formula; space group; measured; method; computed Eg [eV]
Sn24Ge7WTe32; R3m; -; HSE06; 0.00
Zr48Si15As; P1; -; r²SCAN; 0.00
PdAl7Ru8O32; P-1; -; HSE06; 0.12
double perovskite La2MgZrO6; -; -; HSE06; 5.98
K2AuBi; Cmcm; -; G0W0 with spin-orbit coupling; 1.73
PtSnO4; I41md; -; r²SCAN; 1.26
Mg2NiNb2O8; C2/c; -; HSE06; 4.46
AgCdAlTe3; I-42d; -; HSE06; 1.74
Ga4SnSb2Te; I-42m; -; HSE06 with spin-orbit coupling; 0.57
sodium orthotitanate; P-1; -; r²SCAN; 4.01
KAg15Ga16Se24S8; P1; -; HSE06; 1.64
WSb2O6; C2/m; WSb2O6 (P-1): band gap = 2.42 eV (nanostructure, UV-vis absorption edge of a suspension); r2SCAN+rVV10; 1.83
ordered Bi2Te2.5S0.5; R-3m; -; HSE06; 0.72
bridgmanite (magnesium metasilicate); Pnma; MgSiO3 (enstatite, Pbca): band gap = 8.8 eV (300 K, normal-incidence specular reflectance); DD-r2SCANH; 9.97
orthorhombic magnesium germanium nitride; Pna21; MgGeN2 (Pna21): band gap = 4.28 eV (film, optical transmittance); DD-RSH-CAM with spin-orbit coupling; 4.85
BiZnO3; R3; -; DD-RSH-CAM with spin-orbit coupling; 1.99